DFT results

monoclinic Ag3Po2Cl2 (C2/m, no. 12) by r2SCAN+rVV10 => mean atomic volume 25.4 A^3/atom
V2S3 (P21/c) by r2SCAN meta-GGA => mean atomic volume 17.2 A^3/atom
orthorhombic ScLaSi4 (Pbam, no. 55) by r2SCAN meta-GGA => mean atomic volume 19.5 A^3/atom
trigonal Mn2AgK3Cl9 (P-3m1, no. 164) by r2SCAN+U+rVV10 => mean atomic volume 25.0 A^3/atom
tetragonal AlRu5Nb2Si2 (P4/mbm, no. 127) by r2SCAN meta-GGA => mean atomic volume 14.3 A^3/atom
Cu2AuPSe4 (I-42m) by r2SCAN meta-GGA => mean atomic volume 21.6 A^3/atom
CsHgAuSe2 (Cmme) by r2SCAN+rVV10 => mean atomic volume 30.6 A^3/atom
tetragonal Ga2BaSe4 (I422, no. 97) by r2SCAN+rVV10 => mean atomic volume 28.5 A^3/atom
orthorhombic Bi2Au2Mg5 (Cmce, no. 64) by r2SCAN meta-GGA => mean atomic volume 22.9 A^3/atom
rhombohedral HgLi4As2 (R-3m, no. 166) by r2SCAN meta-GGA => mean atomic volume 20.9 A^3/atom
hexagonal Sn2NiNb6 (P-62m, no. 189) by r2SCAN meta-GGA => mean atomic volume 18.3 A^3/atom
Rh2IrTe6 (C2/m) by r2SCAN meta-GGA => mean atomic volume 24.1 A^3/atom
monoclinic Al3Zn2Ba4 (C2/m, no. 12) by r2SCAN meta-GGA => mean atomic volume 32.3 A^3/atom
rhombohedral Ga2GeAt6 (R3, no. 146) by r2SCAN+rVV10 => mean atomic volume 40.5 A^3/atom
orthorhombic Ga4HfSc (Immm, no. 71) by r2SCAN meta-GGA => mean atomic volume 17.1 A^3/atom
Sc4CuAg3 (P4/mmm) by r2SCAN meta-GGA => mean atomic volume 19.2 A^3/atom
monoclinic NpSr2RbO6 (P21/c, no. 14) by r2SCAN meta-GGA => mean atomic volume 17.6 A^3/atom
rhombohedral Pt3Li4Si (R32, no. 155) by r2SCAN meta-GGA => mean atomic volume 14.2 A^3/atom
orthorhombic Pd2Y2Ge3 (Cmcm, no. 63) by r2SCAN meta-GGA => mean atomic volume 19.1 A^3/atom
monoclinic AlAg2Sr8 (Cm, no. 8) by r2SCAN meta-GGA => mean atomic volume 41.8 A^3/atom
rhombohedral NpInMg2O6 (R3, no. 146) by r2SCAN meta-GGA => mean atomic volume 12.1 A^3/atom
rhombohedral AlMn3Y2 (R-3m, no. 166) by r2SCAN meta-GGA => mean atomic volume 20.3 A^3/atom
trigonal Hg2Rb3F9 (P-3m1, no. 164) by r2SCAN meta-GGA => mean atomic volume 18.4 A^3/atom
Ba6Mg5In (Immm) by r2SCAN meta-GGA => mean atomic volume 41.2 A^3/atom
orthorhombic ZrInNiSe3 (Cmcm, no. 63) by r2SCAN meta-GGA => mean atomic volume 22.7 A^3/atom
monoclinic C10H10Cl4MnN2 (C2/c, no. 15) by r2SCAN+rVV10 => mean atomic volume 11.1 A^3/atom [measured: volume = 11.41 Å³/atom (173 K, diffraction)]
trigonal Co2NiTe6 (P-31m, no. 162) by r2SCAN+rVV10 => mean atomic volume 22.6 A^3/atom
KZnScS3 (Cmcm) by r2SCAN meta-GGA => mean atomic volume 22.6 A^3/atom
hexagonal InRuLa3 (P63/mmc, no. 194) by r2SCAN meta-GGA => mean atomic volume 30.1 A^3/atom
Mg14NiZn (Amm2) by r2SCAN meta-GGA => mean atomic volume 20.7 A^3/atom
orthorhombic LaBa2TlO5 (Cmc21, no. 36) by r2SCAN meta-GGA => mean atomic volume 17.9 A^3/atom
tetragonal Pt3TiCa2Si4 (P-4m2, no. 115) by r2SCAN meta-GGA => mean atomic volume 17.8 A^3/atom